{"compound": "RuCr2Sr6O12", "space_group": "P-1", "method": "r2SCAN+U", "hole mass (at 10° from c) [m_e]": 2.0, "hole mass (at 10° from the normal to the ac plane) [m_e]": 3.7, "hole mass (at 6° from the normal to the bc plane) [m_e]": 7.9}
{"compound": "IrRb2F6", "space_group": "P-3m1", "measured": "volume = 16.45 Å³/atom (296 K, diffraction)", "method": "r2SCAN", "volume [Å³ per atom]": 16.2}
{"compound": "Pd9Nb2Sc", "space_group": "I4/mmm", "method": "r2SCAN", "resistivity times mean free path along worst axis [×10⁻¹⁶ Ω m²]": 32.3}
{"compound": "GaFe3Zr3Ge2", "space_group": "P-62m", "method": "r2SCAN", "mean Bader basin volume (Zr) [Å³]": 14.5, "mean Bader basin volume (Fe) [Å³]": 15.0, "mean Bader basin volume (Ga) [Å³]": 16.8, "mean Bader basin volume (Ge) [Å³]": 21.0}
{"compound": "Sc4C2F3", "space_group": "P-3m1", "method": "r2SCAN+rVV10", "elastic constant (C11) [GPa]": 252, "elastic constant (C12) [GPa]": 62.7, "elastic constant (C13) [GPa]": 26.3, "elastic constant (C33) [GPa]": 72.9, "elastic constant (C44) [GPa]": 19.7, "elastic constant (C14) [GPa]": -7.0}
{"compound": "HgUCl4", "space_group": "C2/c", "method": "r2SCAN+rVV10", "electron density of states mass [m_e]": 14, "effective density of conduction states at 300 K [per cm³]": 1.3e+21, "distance to the next conduction band of its spin [eV]": 0.00, "distance to the conduction bottom of the other spin [eV]": 0.73, "hole mass [m_e]": 1.4, "hole density of states mass [m_e]": 4.7}
{"compound": "Sc5Cl8", "space_group": "C2/m", "method": "r2SCAN+rVV10", "log moment slope with log volume": 1.09, "hydrostatic bulk modulus [GPa]": 26.7}
{"compound": "Pt4MgSc2Y", "space_group": "R-3m", "method": "r2SCAN", "formation energy [eV per atom]": -1.18}
{"compound": "AuTi2HfN", "space_group": "P4/mmm", "method": "r2SCAN", "electrons per atom (filled shells, Hf 5d)": 3.0, "band centre from the Fermi level (filled shells, Hf 5d) [eV]": -2.83, "electrons per atom (filled shells, Ti 3d)": 2.8, "band centre from the Fermi level (filled shells, Ti 3d) [eV]": -1.97, "electrons per atom (filled shells, Au 5d)": 9.5, "band centre from the Fermi level (filled shells, Au 5d) [eV]": -5.24}
{"compound": "B2 SnTe", "method": "r2SCAN+rVV10", "mean Bader basin volume (Sn) [Å³]": 24.6, "mean Bader basin volume (Te) [Å³]": 32.7}
{"compound": "Tl2SHBr", "space_group": "P21/m", "method": "r2SCAN+rVV10", "energy above hull [meV/atom]": 14, "cohesive energy [eV/atom]": 2.87, "density [g/cm³]": 6.70, "formation energy with spin-orbit coupling [eV/atom]": -0.494}
{"compound": "AlGa8Zn5", "space_group": "I-4", "method": "r2SCAN", "mean Bader charge (Zn) [e]": 0.10, "mean Bader charge (Ga) [e]": -0.15, "mean Bader charge (Al) [e]": 0.72}